compound & symmetry & case & theory & remark & result & observed \\
\hline
Fe2Al & P-3m1 & - & DFT-PBEsol & - & volume 12 Å³/atom & - \\
Ti2CoPd3Ge3 & Amm2 & - & SevenNet-l3i5 (machine-learned potential) & - & shear modulus (Hill average) 40.67 GPa; Young's modulus (Hill average) 112.4 GPa; Poisson's ratio (Hill average) 0.382; longitudinal speed of sound in a polycrystal 5.052 km/s; transverse speed of sound in a polycrystal 2.211 km/s; elastic Debye temperature 299.1 K & - \\
Y4Co4Ga & C2/m & - & DFT-HSE06 & doubtful: it relaxed to a cell whose proportions differ from the given one's by over 8% & calculated band gap 0.0 eV & - \\
PbNiPt2O6 & Cmmm & - & DFT-r2SCAN & - & volume 12 Å³/atom & - \\
delafossite cuprous ferrite & - & - & DFT-PBEsol & doubtful: it relaxed to a cell whose proportions differ from the given one's by over 8% & volume 10 Å³/atom & volume = 11.41 Å³/atom (diffraction) \\
MnAl3 & P4_2/mnm & -0.8% biaxial strain parallel to (001) & DFT-PBEsol & - & density of states within about 0.4 eV of the Fermi level 0.402 states/eV per atom; spin polarisation near the Fermi level 30.75 %; largest spin moment on one atom 0.942 μB; energy relative to the unstrained cell 1.151 meV/atom; mean in-plane stress, positive in tension -1.210 GPa & - \\
UTcC2 & Pnma & +4.5% [001]/[100] shear strain & DFT-HSE06 & - & density of states within about 0.4 eV of the Fermi level 0.620 states/eV per atom; energy relative to the unstrained cell 6.923 meV/atom; shear stress 4.900 GPa & - \\
As2S2Se & R-3m & - & HSE06+D3(BJ) & - & calculated band gap 1.2 eV & As2S2Se (amorphous): optical gap = 1.79 eV (298 K, glass; edge at 15% transmission, 0.178 cm thick (absorption about 8 cm-1), optical transmission) \\
Pd8Sn3 & C2/m & +4.5% uniaxial strain parallel to [100] & DFT-HSE06 & - & calculated band gap 0.0 eV & - \\
Co3Pd4Ni & Pmm2 & +0.5% uniaxial strain along [010] & HSE12s & - & calculated band gap 0.0 eV & - \\
NiCo2Ge2 & P4/mbm & - & DFT-r2SCAN & - & volume 12 Å³/atom & - \\
Ca3SbBrCl2 & P4/mmm & - & r2SCANh & - & calculated smallest direct gap 2.601 eV & - \\